Computed values

Q: What does HSE06 give for Ag2(ClO4)(SCN) (C2/c, no. 15)?
A: The mean atomic volume is 16 Å3/atom.
Experiment gives Ag2(ClO4)(SCN) (C2/c) a volume of 15.66 Å³/atom (293 K, diffraction).

Task: estimate the r2SCAN result for CaAlSiH (P3m1, no. 156).
Answer: mean atomic volume 17 Å3/atom

Task: estimate the r2SCAN result for La5AlSi2O13 (Pm, no. 6).
Answer: mean atomic volume 14 Å3/atom

Q: What does r²SCAN+rVV10 give for cubic GeTe (Fm-3m, no. 225)?
A: The mean atomic volume is 26 Å3/atom.
In experiments on it, the volume is 27.27 Å³/atom (diffraction).

Task: estimate the r2SCAN result for ZrGeSb (P4/nmm).
Answer: mean atomic volume 21 Å3/atom

Q: What does r2SCAN give for CdAl2 (P-3m1, no. 164)?
A: The mean atomic volume is 18 Å3/atom.

Task: estimate the r²SCAN+rVV10 result for Rb2AgVS4 (Fddd).
Answer: mean atomic volume 27 Å3/atom
Measurements on it find a volume of 28.16 Å³/atom (diffraction).

Q: What does r2SCAN give for CuAlSnSe4 (I-4, no. 82)?
A: The mean atomic volume is 25 Å3/atom.

Task: estimate the r2SCAN result for K2Lu(CO3)(PO4) (P21/m).
Answer: mean atomic volume 16 Å3/atom

Task: estimate the r²SCAN+U result for LiNi3O4 (Pm-3m, no. 221).
Answer: mean atomic volume 9 Å3/atom

Q: What does r2SCAN give for Ca2Rh3Si5 (C2/c)?
A: The mean atomic volume is 16 Å3/atom.

Q: What does r²SCAN+rVV10 give for CoZn4 (I4/m, no. 87)?
A: The mean atomic volume is 13 Å3/atom.

Q: What does r2SCAN give for Pt5Cu (C2/m)?
A: The mean atomic volume is 15 Å3/atom.

Task: estimate the r²SCAN+rVV10 result for CuGeAsTe (R3m, no. 160).
Answer: mean atomic volume 24 Å3/atom

Q: What does r2SCAN give for Na6CuGe2 (R-3m, no. 166)?
A: The mean atomic volume is 24 Å3/atom.

Q: What does r2SCAN give for KCrUO6(NO3) (P2_1/c, no. 14)?
A: The mean atomic volume is 16 Å3/atom.

Q: What does HSE06 give for columbite MgNb2O6?
A: The mean atomic volume is 11 Å3/atom.
Experimentally, it has a volume of 11.31 Å³/atom (diffraction).

Q: What does r2SCAN give for RbCa2Ta3O10 (P4/mmm)?
A: The mean atomic volume is 14 Å3/atom.
Experimentally, RbCa2Ta3O10 (P4/mmm) has a volume of 13.99 Å³/atom (diffraction).

Task: estimate the r2SCAN result for ScZr2N3 (Immm, no. 71).
Answer: mean atomic volume 12 Å3/atom

Q: What does r²SCAN+rVV10 give for YFeH4 (Cmcm, no. 63)?
A: The mean atomic volume is 8 Å3/atom.

Task: estimate the HSE06+D3 result for Sb4SiSe7 (P-3m1, no. 164).
Answer: mean atomic volume 24 Å3/atom

Q: What does r2SCAN give for Na2ZrO3 (C2/m, no. 12) (non-spin-polarized)?
A: The mean atomic volume is 12 Å3/atom.

Q: What does r²SCAN+rVV10 give for Li3Mg2SbO6 (C2/m, no. 12)?
A: The mean atomic volume is 9 Å3/atom.

Task: estimate the r2SCAN result for CaPt3 (Pm-3m, no. 221).
Answer: mean atomic volume 17 Å3/atom